First-principles data

At the r2SCAN+rVV10 level, orthorhombic Sr$_{5}$Ge$_{2}$Te$_{2}$ (Cmce) shows a volume of 32.6 Å³/atom.
Experimentally, YBe2B4O8(BO3) (Pna21) has a volume of 9.71 Å³/atom (293 K, diffraction). At the r²SCAN level, YBe2B4O8(BO3) (Pna21) shows a volume of 9.7 Å³/atom.
When NH4FeBP2O8(OH) (P21/c) is measured, the volume is 9.70 Å³/atom (293 K, diffraction). According to r2SCAN+U, NH4FeBP2O8(OH) (P21/c) has a volume of 9.8 Å³/atom.
In experiments on Mg3Rh (P63cm), the volume is 18.62 Å³/atom (diffraction). According to r²SCAN, hexagonal Mg$_{3}$Rh (P6$_{3}$cm) has a volume of 18.4 Å³/atom.
According to r²SCAN, Rh2CuAl (Fm-3m) has a volume of 13.0 Å³/atom.
According to r²SCAN, monoclinic P$_{4}$ON$_{6}$ (Pc) has a volume of 12.9 Å³/atom.
According to r²SCAN, rhombohedral MnTi$_{3}$Se$_{6}$ (R$\bar{3}$) has a volume of 21.1 Å³/atom.
According to r²SCAN, hexagonal Y$_{2}$Zn$_{6}$Sn$_{3}$ (P$\bar{6}$2m) has a volume of 20.5 Å³/atom.
At the r²SCAN level, tetragonal Ag$_{3}$Zn$_{4}$Ga (P4/mmm) shows a volume of 15.7 Å³/atom.
According to r²SCAN, tetragonal MgCoSn$_{4}$ (P4/mmm) has a volume of 23.8 Å³/atom.
Measurements on AlPO4 (P3121) find a volume of 12.86 Å³/atom (diffraction). According to r²SCAN, AlPO4 (Cmcm) has a volume of 9.7 Å³/atom.
According to r2SCAN+U, trigonal TlBaMoF$_{6}$ (P$\bar{3}$1c) has a volume of 18.0 Å³/atom.